{"formula": "ordered In0.25Al0.75N", "sg": "#156", "case": "on the lattice of GaAl3N4", "xc": "GW (G0W0@PBEsol)", "calculated Eg (direct) [eV]": 2.889}
{"formula": "CrHO2", "sg": "#6", "measured": "CrHO2 (Pmn21): volume 7.82 Å³/atom (diffraction)", "xc": "PBEsol", "mean atomic volume [Å^3/atom]": 8.3}